Q: What does PBEsol give for CoZn5Zr [#123] (-0.8% biaxial strain parallel to (001))?
A: The density of states within about 0.2 eV of the Fermi level is 0.706 states/eV per atom, the energy relative to the unstrained cell is 0.502 meV/atom and the mean in-plane stress, positive in tension is -0.548 GPa.

Task: estimate the r2SCAN result for wurtzite-derived β-copper gallium oxide (-2.4% biaxial strain parallel to (010)).
Answer: computed smallest direct gap 0.174 eV
Experiment gives CuGaO2 (Pna21) an optical gap of 1.47 eV (at an unstated temperature, by diffuse reflectance, on a powder).

Task: estimate the r2SCAN result for BaCaMg4P4 [#65] (remark: doubtful).
Answer: hole mass (harmonic mean over directions) 0.513 m_e

Q: What does HSE06 give for MgN2Ti [#156] (remark: doubtful)?
A: The hole mass (harmonic mean over directions) is 0.502 m_e.

Task: estimate the SG4 result for GeSi5 [#21] ((001)-plane biaxial strain: +3%, cell clamped out of plane).
Answer: energy relative to the unstrained cell 22.67 meV/atom and mean in-plane stress, positive in tension 5.658 GPa

Task: estimate the rVV10 result for SSe7Sn3Ta [#156] (-0.5% biaxial strain parallel to (0001)).
Answer: volume 25 Å³ per atom

Q: What does r2SCAN give for B2 MnRh?
A: The density is 9.465 g/cm³, the mean distance to the nearest neighbour is 2.620 Å, the lattice constant a is 3.025 Å and the mean distance from the Mn site to its 8 nearest neighbours is 2.620 Å.
When it is measured, a = 3.051 Å (β (CsCl type), quenched from 900/550 °C).

Task: estimate the PBEsol result for Ti3MoAl2 [Cmmm] (remark: without LO-TO splitting).
Answer: highest zone-center phonon frequency 377 cm⁻¹

Task: estimate the PBEsol result for Cd5Se3Te4Zn2 [#160] (applied [1-100]–[11-20] shear of +3.38%).
Answer: energy relative to the unstrained cell 2.056 meV/atom and shear stress 0.650 GPa

Task: estimate the r2SCAN+D3(BJ) result for Ti2SnSSe5 [Cm].
Answer: volume 23 Å³ per atom

Task: estimate the LDA result for C6H14O5 [#5] (at 1.5 GPa) (remark: doubtful).
Answer: hole mass (harmonic mean over directions) 2.256 m_e

Q: What does GAM give for CrMnNi6 [#123]?
A: The density of states within about 0.2 eV of the Fermi level is 1.268 states/eV per atom, the spin polarisation near the Fermi level is 12.36 % and the largest spin moment on one atom is 3.598 μB.

Q: What does LDA give for CaCuP [#38]?
A: The density of states within about 0.4 eV of the Fermi level is 0.252 states/eV per atom.

Q: What does r2SCAN+D3(BJ) give for Hf2S6Ti [#12]?
A: The formation energy is -1.8 eV per atom.

Task: estimate the r2SCAN result for K2CaMnV2O8 [P-3m1].
Answer: mean electron effective mass 2.18 electron masses

Q: What does GLLB-SC give for HP1-silicon disulfide (uniaxial strain ∥ [001]: -3.6%)?
A: The hole mass (harmonic mean over directions) is 1.559 m_e.